Within SCAN, Sn3Pb3Si4Ge2 in No. 8 is found to have a computed VBM–CBM gap of 0.00 eV.

hcp gold (uniaxially strained by +0.5% along [11-20]) was studied in PBEsol (remark: without LO-TO splitting), where its ω_max(Γ) equals 145 cm^-1.

K2SnPbF6 in Pm was studied in r2SCAN (remark: doubtful: the cell and its end members may not have kept one structure), where its ΔH_mix relative to KSnF3 (P21/m) and KPbF3 (P21/m) equals 1.068 meV/atom.

Ca4AsS2Cl in No. 139 was studied in LDA, where its c44 equals 30.19 GPa, its Poisson's ratio (Hill) equals 0.217, its aggregate compressional wave velocity V_P equals 5.962 km/s, its transverse wave speed c_T in a polycrystalline solid equals 3.584 km/s and its θ_D^el equals 415.2 K.

ordered In0.5Al1.5BSb3 in No. 156 was studied in PBEsol, where its isotropic shear modulus μ (Hill approximation) equals 27.01 GPa, its modulus of elasticity (Hill average) equals 70.04 GPa, its c11 equals 86.72 GPa, its c12 equals 42.25 GPa, its c13 equals 31.11 GPa and its c33 equals 141.0 GPa.

Within HSE06, CuAu-type copper gallium diselenide is found to have a cell volume per atom of 22.1 Å^3/atom. In the lab, CuGaSe2 (I-42d) shows a volume of 21.76 Å³/atom (293 K, diffraction).

Within HSE06, ZrTaSi in No. 189 (remark: doubtful: it includes the strain energy of another functional's geometry) is found to have an E_form of -0.74 eV atom⁻¹.

Within HSE06, CaAuZn2Ge in I4mm is found to have a c33 of 122.5 GPa, a c44 of 25.37 GPa, a Poisson's ratio (Hill) of 0.321, an aggregate compressional wave velocity V_P of 3.864 km/s, a transverse wave speed c_T in a polycrystalline solid of 1.984 km/s and a θ_D^el of 244.8 K.